Computed values

DFT-r2SCAN predicts that AlMg2Tm3 (P-3m1) has a bulk modulus B0 of 55 GPa.
r²SCAN+U predicts that Bi16Ni7O48Ti (C2/m) has a bulk modulus B0 of 155 GPa.
DFT-r2SCAN predicts that Al4CoLu2Si2 (I4/mmm) has a bulk modulus B0 of 107 GPa.
r²SCAN+rVV10 predicts that As24Cd11Mo (P2) has a bulk modulus B0 of 48 GPa.
r²SCAN+rVV10 predicts that Ag7Cd4NaSe8Si4Te8 (P1) has a bulk modulus B0 of 39 GPa.
DFT-r2SCAN predicts that CoLa6Pb2 (Amm2) has a bulk modulus B0 of 44 GPa.
DFT-r2SCAN gives Na2O7W2 (Cmc2_1) a bulk modulus B0 of 88 GPa.
DFT-r2SCAN gives O16Sn12Sr3Zr (P1) a bulk modulus B0 of 30 GPa.
DFT-r2SCAN predicts that Zr10Ga3Sb3 (P-62m) has a bulk modulus B0 of 116 GPa.
DFT-r2SCAN gives Li2CaGeO4 (I-42m) a bulk modulus B0 of 93 GPa.
r²SCAN+rVV10 predicts that Cl2GeSe (Pnna) has a bulk modulus B0 of 7 GPa.
DFT-r2SCAN gives Rh4Sb2Sr (P4_2/mnm) a bulk modulus B0 of 140 GPa.
DFT-PBEsol predicts that Co2Ge (Pnma) has a bulk modulus B0 of 213 GPa.
DFT-r2SCAN predicts that AgPd4 (R-3m) has a bulk modulus B0 of 165 GPa.
r²SCAN+U predicts that Li3O4U (I4/mmm) has a bulk modulus B0 of 104 GPa.
DFT-r2SCAN predicts that As3Ni2Pd4 (Amm2) has a bulk modulus B0 of 156 GPa.
DFT-r2SCAN gives FLiN8Si4Sr4 (P4nc) a bulk modulus B0 of 132 GPa.
DFT-r2SCAN gives Al3ZnZr2 (Cmmm) a bulk modulus B0 of 108 GPa.
r²SCAN+rVV10 predicts that Ta5W3 (P4/mmm) has a bulk modulus B0 of 244 GPa.
r²SCAN+U+rVV10 gives ilmenite-type TiSnO3 (R-3) a bulk modulus B0 of 44 GPa. In the lab, it shows a bulk modulus of 23 GPa (synchrotron powder diffraction in a diamond anvil cell to 19 GPa).
DFT-r2SCAN gives CeCuP2Zn (P3m1) a bulk modulus B0 of 88 GPa.
r²SCAN+rVV10 gives AgCuHgSe4Si (I-4) a bulk modulus B0 of 64 GPa.
r²SCAN+rVV10 gives CaTb2Zn3 (P4/mmm) a bulk modulus B0 of 55 GPa.
DFT-r2SCAN predicts that CoPd15Se32 (P-1) has a bulk modulus B0 of 54 GPa.
r²SCAN+rVV10 predicts that CaCdO8W2 (I-4) has a bulk modulus B0 of 100 GPa.
DFT-r2SCAN predicts that B5Na3O8S (P2_1/c) has a bulk modulus B0 of 41 GPa.
DFT-r2SCAN gives triclinic O7P2Sn2 a bulk modulus B0 of 17 GPa.
DFT-PBEsol gives Pt2SbSc5 (I4/mcm) a bulk modulus B0 of 89 GPa.
DFT-r2SCAN predicts that Ni4TiGeO8 (F-43m) has a bulk modulus B0 of 204 GPa.
DFT-r2SCAN gives CoAl5 (I4/mcm) a bulk modulus B0 of 110 GPa.
DFT-r2SCAN predicts that Ni5PbSc12 (Immm) has a bulk modulus B0 of 79 GPa.
DFT-r2SCAN gives ThHf4C5 (R-3m) a bulk modulus B0 of 215 GPa.